Simulation summary

Formula, Space group, Case, Method, Remark, Result, measured
monoclinic HfSnO₄(010), "P2₁/m, monoclinic", thickness t = 7.0 Å, PBE, -, calculated smallest direct gap 2.886 eV, -
BaFe2PAs, I4mm, "(100) surface, 7.7 Å film", PBEsol, doubtful, work function 3.85 eV, -
orthorhombic HfZr₃CN₃, "Amm2, orthorhombic", "Va_C[0], supercell size: 32 atoms, reference: pure elements", SevenNet-0 (machine-learned potential), -, formation energy 1.92 eV, -
monoclinic ordered Cs₁.₅K₀.₅Se₃, "Cm, monoclinic", -, PET-MAD-S 1.6 (machine-learned potential), -, shear modulus (Hill average) 6.29 GPa; Young's modulus (Hill average) 16.07 GPa; highest zone-centre vibration of the computed cell 249.6 cm⁻¹; energy of mixing from Cs2Se3 and K2Se3 in the Cmc21 structure 17.52 meV/atom; Poisson's ratio (Hill average) 0.277; longitudinal speed of sound in a polycrystal 2.246 km/s, -
monoclinic SnPtS₄, "P2/m, monoclinic", "nanosheet, 1L nanosheet", LDA (VWN), -, calculated smallest direct gap 1.635 eV, -
GaAl3O6, P1, "Si substituting for Al (site 2 of 3), 1 in 9", PBEsol, doubtful: it relaxed to a cell whose proportions differ from the given one's by over 8%, substitution energy 3.48 eV, -
CuPt-ordered GaAlAs2, R3m, -, PBEsol, -, lattice constant a 4.008 Å; lattice constant c 19.63 Å, -
1T-HfS₂, "P3̄m1, trigonal", "Va_Hf[0], -3% biaxial strain in the (0001) plane, 27-atom supercell", LDA, "doubtful: the cell, or its vacuum, may be too small for this result", calculated widest gap near the Fermi level 0.655 eV; calculated gap between filled and empty levels 0.655 eV, "undoped HfS2 (1T octahedral layered, P-3m1): band gap 1.96 eV"
trigonal ordered In₀.₅Al₀.₅N(112̄0), "P3m1, trigonal", thickness t = 4.9 Å, LDA, -, calculated band gap 0.71 eV, "In0.5Al0.5N (alloy, wurtzite, P63mc): optical gap 2.56 eV (film, sputtered on sapphire, degenerate n-type 10^20-10^21 cm-3, Burstein-Moss shifted)"
triclinic ordered Sn₀.₅Ge₀.₂₅Si₀.₂₅O₂, "P1̄, triclinic", -, PBEsol, -, formation energy -1.98 eV/atom, -
monoclinic ordered ZnS₀.₆Te₀.₄, "C2, monoclinic", -, PET-OMat-S+D3(BJ) (machine-learned potential), -, volume 22.6 Å³/atom, -
Ti4W2NbMoSi8, Amm2, -, PBEsol, -, density of states within about 0.4 eV of the Fermi level 0.473 states/eV per atom, -
trigonal ordered Cd₀.₅Hg₀.₅Se, "P3m1, trigonal", "Au_Cd, 1/9 substitution", PBE, -, calculated gap between filled and empty levels 0.000 eV, -
Fe4Co3Pd, Im-3m, "neutral Co-on-Pd antisite, 32-atom cell, from the pure elements", optB86b-vdW, doubtful: it includes the strain energy of another functional's geometry, formation energy -1.30 eV, -
orthorhombic Co₂C(001), "Pnnm, orthorhombic", thickness t = 5.7 Å, LDA, -, work function 5.48 eV, -
hexagonal Mn₃Ir₂Al₃, "P6̄m2, hexagonal", -, PBE, -, lattice constant a 4.250 Å; lattice constant c 7.803 Å, -
trigonal LiSbTe₂(101̄0), "P3̄m1, trigonal", thickness t = 7.4 Å, PBEsol, -, surface energy 0.31 J/m2, -
monoclinic ordered Ge₀.₃₁₂₅Si₀.₆₈₇₅, "Pm, monoclinic", "Va_Ge[0] (site 2 of 5), supercell of 32 atoms, under germanium-rich conditions", PBE, -, formation energy 2.48 eV, -
TaW3Mo, Fmm2, "(010) surface, 9.0 Å film", r2SCAN, -, calculated band gap 0.00 eV, -
orthorhombic Ag₃Sn(100), "Pmmn, orthorhombic", thickness t = 7.2 Å, PBE, -, density of states within about 0.2 eV of the Fermi level 0.302 states/eV per atom, -
rhombohedral GaInS₃, "R3̄, rhombohedral", -, PET-MAD-S 1.6 (machine-learned potential), -, shear modulus (Hill average) 27.46 GPa; Young's modulus (Hill average) 74.61 GPa; elastic constant C11 141.2 GPa; elastic constant C12 80.00 GPa; elastic constant C13 53.64 GPa; elastic constant C33 138.9 GPa, -
monoclinic ZrHf₅C₃N₃, "Cm, monoclinic", -, PET-MAD-S 1.6 (machine-learned potential), -, transverse speed of sound in a polycrystal 3.673 km/s; elastic Debye temperature 524.9 K, -
tetragonal PdSi(001), "P4/nmm, tetragonal", thickness t = 15.1 Å, r2SCAN, -, work function 4.13 eV, -
trigonal ordered ZnSe₀.₅S₀.₅(112̄0), "P3m1, trigonal", thickness t = 7.8 Å, r2SCAN, -, calculated band gap 2.91 eV, -
CdI2-type MgBr2, P-3m1, "Te substituting for Br, under -0.5% of biaxial strain in the (0001) plane, 1 in 18", LDA, doubtful: it includes the strain energy of another functional's geometry, substitution energy 3.50 eV, -
WMoC, P3m1, "neutral W vacancy, 27-atom cell", PBEsol, -, density of states within about 0.4 eV of the Fermi level 0.448 states/eV per atom, -
NiAs-type CrSb(112̄0), -, thickness t = 8.0 Å, LDA, -, work function 4.58 eV, -
orthorhombic PbO, "Pmn2₁, orthorhombic", "nanosheet, 2-layer slab", vdW-DF2, -, ionization potential 4.61 eV, -
InSb-I(110), -, thickness t = 11.6 Å, r2SCAN, -, calculated smallest direct gap 0.888 eV, "bulk InSb (cubic, F-43m): band gap 0.18 eV (300 K)"
orthorhombic InGa₂As₃(100), "Imm2, orthorhombic", thickness t = 6.1 Å, r2SCAN+D3(BJ)-ATM, -, ionization potential 5.19 eV, -
orthorhombic Li₂BeSiO₄, "C222₁, orthorhombic", -, HSE06, -, calculated widest gap near the Fermi level 7.640 eV; calculated gap between filled and empty levels 7.640 eV, -
monoclinic ordered Hf₀.₅Zr₀.₅O₂(010), "Pc, monoclinic", thickness t = 15.0 Å, HSE06@PBE, -, calculated smallest direct gap 5.441 eV, -